DFT results

Ag2GaBSe4 (I-4) by r²SCAN → density 5.78 g/cm³, energy above competing phases 29 meV/atom, cohesive energy 3.44 eV/atom
Sc4SeS5 (C2/m) by r²SCAN → energy of formation -2.06 eV per atom
CuMgSe3 (C2/c) by r²SCAN → density 4.71 g/cm³, energy above competing phases 245 meV/atom, cohesive energy 3.07 eV/atom, states at Fermi level 0.17 per eV per atom
Y3Ge3Si2 (Fdd2) by r²SCAN → bulk modulus 85 GPa
AgZn2GaS4 (I-42m) by r²SCAN → electronic permittivity by r2SCAN 5.85
Mn3Cr(PO4)4 (P1) by r2SCAN+U → calculated least direct gap 1.41 eV
BaZn2(BO3)2 (P2_12_12_1), wavelength: 193, thickness: 1000, diameter: 30, bias: 2, gap: HSE06, bands: semilocal by AMSET (on r2SCAN's bands) → mobility of electrons in the photodiode 15.6 cm²/(V s), mobility of holes in the photodiode 0.1 cm²/(V s)
fergusonite LuNbO4 (C2/c) by G₀W₀@r2SCAN, with spin-orbit coupling where it matters, at 300 K → density-of-states mass of the electrons by G0W0 4.10 mₑ
NbSiO4 (I41/amd) by r²SCAN (remark: without scattering by spins) → lattice thermal conductivity along a at 300 K by the Boltzmann equation in r2SCAN 17.94 W/(m K), lattice thermal conductivity along b at 300 K by the Boltzmann equation in r2SCAN 17.94 W/(m K), lattice thermal conductivity along c at 300 K by the Boltzmann equation in r2SCAN 27.94 W/(m K), mean lattice thermal conductivity with one isotope of each element at 300 K by the Boltzmann equation in r2SCAN 21.32 W/(m K), lattice thermal conductivity in its best direction at 300 K by the Boltzmann equation in r2SCAN 27.94 W/(m K)
Mg3HgS4(210) surface (P-43m) by r²SCAN → surface energy 0.77 J/m²
Ti3PN (Cmcm) by r²SCAN → volume 12.6 Å³ per atom
HgCd2Se2S (Cmc2_1) by r2SCAN+rVV10 → bulk modulus 56 GPa
KZr2Te4 (R-3m) by optB86b-vdW → density 5.72 g/cm³, energy above competing phases 11 meV/atom, states at Fermi level 0.45 per eV per atom
Cu2SnTeSe2 (Cmc2_1) by r2SCAN+rVV10 → bulk modulus 61 GPa
MgNiBr4 (C2/m) by r2SCAN+rVV10 → density 4.47 g/cm³, energy above competing phases 12 meV/atom, cohesive energy 3.28 eV/atom
FeZrSbO6 (P312) by r2SCAN+U → shear modulus 104 GPa, Young's modulus 266 GPa
Y2O2(O2) (C2/m) by derived from AMSET without the carriers' screening of phonons (r2SCAN's bands fitted to HSE06's, with spin-orbit coupling), and from the phonons' Boltzmann equation (r2SCAN) → peak figure of merit with holes at 600 K for the lattice scaled from 300 K 0.0254
Sc2TeSe2 (Fddd) by r2SCAN+rVV10 → calculated least direct gap 0.33 eV
HfCuSiAs(103) surface (P4/nmm) by GGA-PBEsol → work function 4.36 eV
RbNaCoO3 (C2/c) by r2SCAN+U → volume 14.1 Å³ per atom
C3S2 (Cmce) by optB86b-vdW → density 1.61 g/cm³, energy above competing phases 651 meV/atom
Y5Mo2O12 (C2) by r2SCAN+U → volume 13.2 Å³ per atom [experiment: Y5Mo2O12 (C2/m): volume 13.10 Å³/atom (diffraction)]
BaGe3 (P6_3/mmc) by r²SCAN → energy of formation -0.39 eV per atom
In2TeSe (R3m) by HSEsol, of the electrons alone, at long wavelengths → birefringence 0.136, refractive index 2.770
Ti3Pb (P6_3/mmc) by r²SCAN → density 7.66 g/cm³, energy above competing phases -8 meV/atom, cohesive energy 4.36 eV/atom, states at Fermi level 0.74 per eV per atom
Ti3Al2O(211) surface (P4_132) by r²SCAN → surface energy 2.05 J/m²
double perovskite Mn2FeSbO6 by r2SCAN+U (remark: without scattering by spins) → lattice thermal conductivity along a at 300 K by the Boltzmann equation in r2SCAN+U 3.22 W/(m K), lattice thermal conductivity along b at 300 K by the Boltzmann equation in r2SCAN+U 3.60 W/(m K), lattice thermal conductivity along c at 300 K by the Boltzmann equation in r2SCAN+U 3.42 W/(m K), lattice thermal conductivity in its best direction at 300 K by the Boltzmann equation in r2SCAN+U 3.60 W/(m K), mean lattice thermal conductivity with one isotope of each element at 300 K by the Boltzmann equation in r2SCAN+U 3.43 W/(m K)
CaNi3Cu2 (P6/mmm) by r²SCAN → volume 13.7 Å³ per atom
La2YCo (Pnma) by r2SCAN, for the best-conducting or the mean polarisation → energy of the lowest plasmon for the best-conducting or the mean polarisation 10.94 eV
stannite CuZn2GaSe4 (I-42m) by Boltzmann equation in the hybrid HSE06 → share of the lattice thermal conductivity that is tunnelling between modes at 300 K by the Boltzmann equation in HSE06 1.93 %, ratio of the best direction's lattice thermal conductivity to the worst's at 300 K by the Boltzmann equation in HSE06 1.14, lattice thermal conductivity in its worst direction at 300 K by the Boltzmann equation in HSE06 8.12 W/(m K), mean width of the phonons, as a share of their frequency, at 300 K by the Boltzmann equation in HSE06 1.43 %, mean lattice thermal conductivity in HSE06 at 300 K 8.5 W/(m K)
Cd3ZnTe4 (P-43m) by r2SCAN+rVV10 → density 5.77 g/cm³, energy above competing phases 8 meV/atom, cohesive energy 2.47 eV/atom
CdGeAsP (I2_12_12_1) by r²SCAN → calculated least direct gap 0.67 eV